Q: What does PBEsol give for Li3SbS4 (P-43m) (+1% biaxial strain in the (001) plane, other dimensions held)?
A: The theoretical band gap is 1.12 eV.

Q: What does PBEsol+U give for MnZrCa2O6 (#225) (fixed Sr2ZrMnO6 cell)?
A: The theoretical band gap is 1.70 eV.

Task: estimate the HSE12s result for CuInGeS4 (I-4) (on the lattice of CuInSiS4).
Answer: theoretical band gap 2.72 eV

Q: What does WC give for ZnPd2Sr (#166)?
A: The theoretical band gap is 0.00 eV.

Q: What does M06-SX give for Hg2Zn2Se3Te (Cm)?
A: The theoretical band gap is 0.88 eV.

Q: What does HISS give for Al2BeTe3Se (#1) ([100] axis strained uniaxially by +3%)?
A: The theoretical band gap is 2.71 eV.

Q: What does HSE06 give for ZnVTi2 (#123)?
A: The theoretical band gap is 0.00 eV.

Task: estimate the RS-DDH result for ThSrCl6 (#148) (+2.25% [11-20]/[0001] shear strain) (remark: doubtful: the k-points may have missed a band edge, or a crossing of bands).
Answer: theoretical band gap 8.22 eV

Q: What does HSE06 give for Al4Rh2Cu (#65)?
A: The theoretical band gap is 0.00 eV.

Task: estimate the DD-r²SCANH result for ZnMg5O6 (#187) (+2% biaxial strain parallel to (11-20)).
Answer: theoretical band gap 5.92 eV

Task: estimate the HSE06 result for AlGa2N3 (#36).
Answer: theoretical band gap 4.02 eV
In experiments on AlGa2N3 (alloy, P63mc), the band gap is 4.09 eV (film, photoluminescence peak).

Task: estimate the LDA result for In2B3As2Sb3 (#44).
Answer: theoretical band gap 0.00 eV

Q: What does r²SCAN+D3(BJ) give for VTaCSe2 (P3m1) (+0.75% biaxial strain in the (11-20) plane)?
A: The theoretical band gap is 0.00 eV.

Task: estimate the HSE06 result for PbCaSr2Te4 (#10).
Answer: theoretical band gap 2.77 eV

Task: estimate the mBEEF result for lead sesquioxide (#14).
Answer: theoretical band gap 1.33 eV

Task: estimate the HSE06 result for PtTa2Ti (#40).
Answer: theoretical band gap 0.00 eV

Q: What does B3PW91 give for Zn3Hg2SSe4 (#160)?
A: The theoretical band gap is 1.13 eV.

Task: estimate the r²SCAN0 result for Hg4CdSe5 (#44).
Answer: theoretical band gap 0.83 eV

Task: estimate the HISS+SOC result for W4Si3Ge5 (Imm2).
Answer: theoretical band gap 0.00 eV

Q: What does HSEsol give for Cu2Cd3Zr3 (#189) (fixed Zr3Au3Cu2 cell)?
A: The theoretical band gap is 0.00 eV.

Q: What does PBEsol give for RhBa4AsBrCl (#10)?
A: The theoretical band gap is 0.77 eV.

Q: What does HSE06 give for HgBe3S2Se2 (Pmm2)?
A: The theoretical band gap is 2.41 eV.

Q: What does OFR2 give for TiAg2Cs2Te4 (#21)?
A: The theoretical band gap is 1.07 eV.

Q: What does HSE06 give for Ga3Al2P4Sb (#160)?
A: The theoretical band gap is 0.60 eV.

Q: What does HSE06 give for ZnBa2Te2F2 (#115)?
A: The theoretical band gap is 2.40 eV.

Task: estimate the HSEsol result for SnCd4S5 (#139) (fixed Pb4SnS5 cell).
Answer: theoretical band gap 0.00 eV

Q: What does HSE06 give for Mo2YLaN6 (#38) (-2.25% biaxial strain parallel to (010))?
A: The theoretical band gap is 1.40 eV.

Q: What does r2SCAN give for alpha-boron suboxide (at 6 GPa)?
A: The theoretical band gap is 2.17 eV.

Task: estimate the PBEsol result for wurtz-stannite CdCu2SiSe4 ([100] axis strained uniaxially by -1%).
Answer: theoretical band gap 0.39 eV

Task: estimate the HISS result for CdMgSeS (#1).
Answer: theoretical band gap 2.90 eV

Task: estimate the HSE06 result for anticotunnite lithium sulfide (-1.5% biaxial (100) strain at constant perpendicular cell length).
Answer: theoretical band gap 4.90 eV

Task: estimate the TPSS result for V2TaC2 (#166).
Answer: theoretical band gap 0.00 eV